At the DFT-PBEsol level, a sheet of HfZrSn2Se8 (+1.2% uniaxial strain in its plane, at right angles to a shortest lattice vector) (remark: without LO-TO splitting) shows a highest zone-center phonon of 234 cm⁻¹.
At the MACE-MPA-0 (machine-learned potential) level, Ba2AlTaO6 (P4/mmm) (remark: without LO-TO splitting) shows a highest zone-center phonon of 657 cm⁻¹.
According to DFT-PBEsol, Na₂ZnSe₂ (Ibam, #72) (remark: without LO-TO splitting) has a highest zone-center phonon of 234 cm⁻¹.
At the SevenNet-l3i5 (machine-learned potential) level, Ta3NbC4 (Pm-3m) (remark: without LO-TO splitting) shows a highest zone-center phonon of 530 cm⁻¹.
At the DFT (LDA) level, RbCdSb (P4/nmm, #129) (+1.2% (001) biaxial strain) (remark: without LO-TO splitting) shows a highest zone-center phonon of 146 cm⁻¹.
According to PET-MAD-S 1.6 (machine-learned potential), RbAgI₂ (P3̄m1, #164) (at p = 1 GPa) (remark: without LO-TO splitting) has a highest zone-center phonon of 109 cm⁻¹.
According to DFT-PBE, LaScF₆ (P3̄m1, #164) (remark: without LO-TO splitting) has a highest zone-center phonon of 550 cm⁻¹.
According to DFT-PBE, ordered AlAs₀.₇₅Sb₀.₂₅ (Pmm2, #25) (-2.4% (100) biaxial strain) (remark: without LO-TO splitting) has a highest zone-center phonon of 372 cm⁻¹.
At the PET-MAD-S 1.6 (machine-learned potential) level, B20 RuGe (P2₁3, #198) (remark: without LO-TO splitting) shows a highest zone-center phonon of 289 cm⁻¹.
According to PET-OMat-S (machine-learned potential), ReC2 (P63/mmc) (remark: without LO-TO splitting) has a highest zone-center phonon of 710 cm⁻¹.
According to DFT-PBE, Al₃NP₂ (P3m1, #156) (remark: without LO-TO splitting) has a highest zone-center phonon of 656 cm⁻¹.
According to PBE+D3(BJ), NbOI₂ (C2, #5) (uniaxially strained by -3% along [001]) (remark: without LO-TO splitting) has a highest zone-center phonon of 442 cm⁻¹. Measurements on unstrained NbOI2 (C2) find a highest zone-centre phonon of 612 cm⁻¹ (Raman).